Compound	Space group	Case	Method	Remark	Result	experiment
LaPtI	P-3m1	+1.5% biaxial strain in the (0001) plane	r2SCAN+D3(BJ)	without LO-TO splitting	highest-frequency Γ mode without LO–TO splitting 165 cm^-1	-
Ca3SnF2	Cmcm	+1.6% biaxial strain in the (001) plane, other dimensions held	PBE0+SOC	-	calculated Eg (direct) 2.033 eV	-
tetragonal CdInAlSe4	I-4	-	PET-OMat-S (machine-learned potential)	-	Hill shear modulus 15.79 GPa; Young's modulus (Voigt–Reuss–Hill average) 39.94 GPa; C11 41.81 GPa; C12 17.47 GPa; C13 23.91 GPa; C33 40.93 GPa	-
tetragonal AlGa2PSb2	I-4m2	-	DSH	-	calculated Eg (direct) 1.270 eV	-
Fr2Rb3KH6	Cm	-	GGA-PBEsol	-	volume 27.3 Å³ per atom	-
Lu7InO12	Pm	-	AK13	-	mean high-frequency relative permittivity 4.421; polarization-averaged long-wavelength refractive index 2.103	-
rhombohedral Hf2WAl3	R-3m	+3% uniaxial strain along [0001]	PET-OMAD-S (machine-learned potential)	-	softest optical mode frequency at q = 0 (negative if unstable) 93.64 cm^-1	-
W3Rh	Fm-3m	-	LDA	-	softest optical mode frequency at q = 0 (negative if unstable) -61.04 cm^-1	-
orthorhombic CH3Cl	Cmc2_1	-	optB88-vdW	without LO-TO splitting	highest-frequency Γ mode without LO–TO splitting 3059 cm^-1	-
rhombohedral CaBi2O4	R-3m	on the lattice of SrBi2O4	r2SCAN+rVV10	-	softest optical mode frequency at q = 0 (negative if unstable) 45.34 cm^-1	-
NaK3ZrSe4	P-43m	-	r²SCAN	doubtful	harmonic average of the effective mass of holes over crystal directions 6.198 m_e	-
tetragonal CsKS	P4_2/mmc	-	mBJ	-	calculated band gap 4.21 eV	-
α′-CoFe	-	-	r2SCAN+rVV10	-	mean density of states in a window of roughly ±0.2 eV centred on EF 0.347 states/eV per atom; Fermi velocity averaged over the Fermi surface 6.601 10⁵ m/s; spin polarization near the Fermi level -26.54 %; largest on-site spin moment 3.092 μ_B	ordered moment = 3 μB (CuZn type, for Fe, ordered state)
trigonal ditantalum silicide	P-3m1	-	MACE-MPA-0 (machine-learned potential)	-	softest optical mode frequency at q = 0 (negative if unstable) 88.54 cm^-1	-
tetragonal ordered Ga0.4Al0.6Bi	I-4m2	-	GGA-PBEsol	-	volume 31.9 Å³ per atom	-
AgMg2GaO4	I-42m	-	LAK	-	calculated Eg (direct) 2.024 eV	-
trigonal BiGaSeO6	P312	-	r2SCAN+D3(BJ)	-	static relative permittivity 27.1	-
tetragonal ordered Sn0.375Ge0.625	P-4m2	+1.5% biaxial strain in the (110) plane, other dimensions held	r²SCAN	without LO-TO splitting	highest-frequency Γ mode without LO–TO splitting 250 cm^-1	-
Cd5ZnTe6	P3m1	-	HSE	-	calculated Eg (direct) 1.552 eV	-
monoclinic K2PbZrTe4	P2/m	-	TPSSh	-	calculated Eg (direct) 0.889 eV	-
Xe	P63/mmc	-	r2SCAN+D3(BJ)	-	volume 61.2 Å³ per atom	-
cubic NiCu2Zn	Fm-3m	-	WC	-	volume 11.6 Å³ per atom	NiCu2Zn (P4/mmm): volume = 12.01 Å³/atom (diffraction)
BaCaSe2	R-3m	-	GGA-PBEsol	-	Hill shear modulus 26.53 GPa; Young's modulus (Voigt–Reuss–Hill average) 66.59 GPa; C11 76.39 GPa; C12 25.37 GPa; C13 32.49 GPa	-
tetragonal Zn4SnSe5	I4/mmm	-	GGA-PBEsol	-	E_f -0.38 eV per atom	-
orthorhombic strontium carbonate	Imm2	on the lattice of BaCO3	vdW-DF-C09	-	calculated band gap 4.05 eV	-
tetragonal MnRuSn4	I422	-	r²SCAN	-	total magnetic moment per atom 0.56 μB/atom	-
orthorhombic Ni3Bi	Fmmm	-	HSE	doubtful: it relaxed to a cell whose proportions differ from the given one's by over 8%	mean density of states in a window of roughly ±0.4 eV centred on EF 0.508 states/eV per atom; highest Γ-point phonon frequency of the simulation cell 228.9 cm^-1	-
hexagonal ScV3B8	P6/mmm	-	PET-OMat-S (machine-learned potential)	-	bulk modulus 248 GPa	-
orthorhombic Mo3Rh	Immm	-	r2SCAN+SOC	-	volume 15.2 Å³ per atom	-
orthorhombic BaCu2HfSe4	I222	-	r²SCAN	without LO-TO splitting	highest-frequency Γ mode without LO–TO splitting 277 cm^-1	-
Ti4SeS	P-6m2	-	r²SCAN	-	D_calc 4.990 g/cm³; mean NN distance 2.532 Å; unit-cell edge length a 3.241 Å; lattice parameter c 11.07 Å; first-shell ⟨d⟩ at the Ti site 2.875 Å	-
rhombohedral TiNbP2	R3m	-	MACE-MPA-0 (machine-learned potential)	-	E_f -1.02 eV per atom	-